First-principles data

| formula | symmetry | theory | calculated E_gap [eV] | experiment |
|---|---|---|---|---|
| Ra2BaPoO6 | Fm-3m | HSE06 hybrid DFT | 3.78 | - |
| tetragonal Hf5VTe2 | I4/mcm, no. 140 | r2SCAN+rVV10 | 0.00 | - |
| rhombohedral Fe3MoO6 | R3, no. 146 | HSE06 hybrid DFT | 1.07 | - |
| monoclinic Sb2O3 | P21/c, no. 14 | HSE06 hybrid DFT | 3.63 | Sb2O3 (Fd-3m): optical gap = 4.0 eV (roughly, for indirect transitions, at an unstated temperature, by optical measurements) |
| trigonal Bi2Te3 | P-3m1, no. 164 | HSE06 hybrid DFT | 0.87 | Bi2Te3 (rhombohedral, R-3m): band gap = 0.14 eV (ceramic, 300 K, FTIR optical absorption) |
| cubic LiLuCd2 | Fm-3m, no. 225 | r2SCAN meta-GGA | 0.00 | - |
| Be(OH)2 | P212121 | HSE06 hybrid DFT | 7.54 | - |
| monoclinic NaCa5Fe4O10 | C2, no. 5 | r2SCAN+U | 1.57 | - |